Computed values

Within rev-vdW-DF2, a sheet of gamma-InSe (2 layers) is found to have an E_vac − E_CBM of 4.86 eV. In the lab, InSe (layered, R3m) shows an electron affinity of 4.45 eV (few layers). GaIn₄P₅ (112̄0) [R3m] (4.1 Å film) was studied in DFT-PBEsol, where its E_vac − E_CBM equals 3.71 eV. Within HSE06@PBE, ZrGeO₄ (0 0 1) [I4₁/a] (7.9 Å film) is found to have an E_vac − E_CBM of 3.02 eV. GeSc₂Se₂Te₂ (1 0 0) [Imm2] (8.5 Å film) was studied in optB88-vdW, where its E_vac − E_CBM equals 4.30 eV.